Computed values

At the PBEsol+DMFT level, YMnNiGe$_2$ (#22) shows a largest screened d-shell local moment in the paramagnetic phase of 2.532 μB and a largest instantaneous d-shell magnetic moment of 2.960 μB.
At the GGA-PBEsol level, KTlS (P3m1) shows a CBM effective mass of 0.28 mₑ.
According to r²SCAN, LaIrAl$_3$ (#107) has a B$_0$ of 97 GPa.
At the GGA-PBEsol level, MgNb2Ni3 (P4/mmm) (+0.8% biaxial strain in the (001) plane) shows a DOS near E$_F$ (about ±0.2 eV) of 0.736 states/eV per atom, an E$_{strained}$ − E$_{unstrained}$ of 1.346 meV/atom and an average of the two in-plane principal stresses (tension taken as positive) of 1.715 GPa.
According to r²SCAN, Zr$_3$VRu$_4$ (#229) has a ρ of 9.194 g/cc, a mean nearest-neighbor separation of 2.775 angstrom, a cell parameter a of 6.409 angstrom, an average distance d$_{avg}$ from V to the 8 nearest atoms of 2.775 angstrom and an average distance d$_{avg}$ from Zr to the 8 nearest atoms of 2.775 angstrom.
At the SevenNet-0 (machine-learned potential) level, LaCa$_4$Mg (#123) shows a lowest q = 0 optical phonon frequency ν$_{opt}$ (minus sign if imaginary) of 35.21 1/cm.
According to SevenNet-l3i5 (machine-learned potential), Sc$_2$HfPt$_3$ (#71) (remark: without LO-TO splitting) has a highest optical phonon frequency at Γ of 188 1/cm.
According to LDA, VReSb$_4$ (#8) has a DOS near E$_F$ (about ±0.2 eV) of 0.671 states/eV per atom.
According to r2SCAN+D3(BJ), Mg2In2S2Se3 (P-3m1) has a formation energy from the elements of -1.13 eV atom⁻¹.
At the HSE06 level, scheelite lanthanum niobate (+3% axial strain in the [001] direction) shows a theoretical electronic band gap of 5.78 eV. Experimentally, unstrained LaNbO4 (monoclinic fergusonite, C2/c) has a band gap of 4.35 eV (powder, UV-vis diffuse reflectance).
At the r²SCAN level, Rb2SrCd2S4 (C2/m) (-2% biaxial strain in the (001) plane) (remark: without LO-TO splitting) shows a highest optical phonon frequency at Γ of 302 1/cm.
According to HLE16, LiCaN (#131) has a CBM effective mass of 0.41 mₑ.
According to r²SCAN, ScVO$_4$ (scandium vanadate) (#13) has a CBM effective mass of 3.31 mₑ.
According to MACE-MPA-0 (machine-learned potential), MgPdGa (#107) has a formation energy from the elements of -0.57 eV atom⁻¹.
According to LDA, Sc$_2$TiSnO$_7$ (#8) has a one-third of the trace of the high-frequency dielectric tensor of 4.186 and a n$_{avg}$ (long-wavelength limit, mean over directions) of 2.046.
According to HSE06, InFeF6 (P-1) (-0.5% uniaxial strain along [11-20]) has a maximum zone-centre vibrational frequency of the computational cell of 636.5 1/cm and a largest atomic spin magnetic moment of 4.290 μB.